When Cd2HfO4 (cadmium hafnium oxide) in C2/m ((001) in-plane biaxial strain of +2.25%) is calculated with DD-RSH-CAM, the calculated minimum direct band gap is 4.305 eV.
When Al6GaAs5Sb2 in R3m is calculated with PBE0+SOC, the calculated minimum direct band gap is 1.380 eV.
We ran DFT (LDA) on MgCd2S3 (magnesium cadmium sulfide) in I-4m2 (under uniaxial strain of +1.5% in the [001] direction, other dimensions fixed) and found that its calculated minimum direct band gap is 1.548 eV.
When YGe2NbO8 in I-4m2 is calculated with DFT (r2SCAN), the calculated minimum direct band gap is 3.564 eV.
We ran hybrid DFT (HSE06) on α-NaFeO2-type HfSrN2 in R-3m and found that its calculated minimum direct band gap is 1.822 eV.
When InGa3As2Sb2 in Amm2 (at 2 GPa) is calculated with hybrid DFT (HSE06), the calculated minimum direct band gap is 0.363 eV.
When Al2SiTe in I-42d is calculated with rSCAN, the calculated minimum direct band gap is 1.271 eV.
We ran DFT (PBEsol) on LiVPtZn intermetallic in F-43m (lattice fixed to that of LiNbPtZn) (remark: doubtful: the gap is so narrow that the bands may be crossed or inverted) and found that its calculated minimum direct band gap is 0.438 eV.
When K3TeH in Pm-3m is calculated with hybrid DFT (HSE06), the calculated minimum direct band gap is 4.014 eV.
When ordered Sc0.25Al0.75N in Amm2 (under 8 GPa pressure) is calculated with DFT (LDA), the calculated minimum direct band gap is 3.146 eV.
When Ba2Cu2Cd2S5 (barium copper cadmium sulfide) in C2/m (-2% uniaxial strain parallel to [001]) is calculated with DFT (LDA), the calculated minimum direct band gap is 1.140 eV. As measured, unstrained Ba2Cu2Cd2S5 (C2/m) has a band gap of 2.21 eV (UV-vis diffuse reflectance).
We ran HSE12 on ordered Cs0.5Rb0.5H2N in Pm and found that its calculated minimum direct band gap is 3.800 eV.
We ran rSCAN on Li2GeSe3 in Imm2 (+2% biaxial strain parallel to (001), zero out-of-plane strain) and found that its calculated minimum direct band gap is 0.920 eV.
We ran DFT (r2SCAN) on ordered In0.5Ga0.5BN2 in Amm2 and found that its calculated minimum direct band gap is 2.230 eV.
We ran hybrid DFT (HSE06) on NaBeP (sodium beryllium phosphide) in P-6m2 and found that its calculated minimum direct band gap is 2.412 eV.
When Cd3ZnS2Te2 in P3m1 (at 1.5 GPa) is calculated with r2SCANh, the calculated minimum direct band gap is 1.083 eV.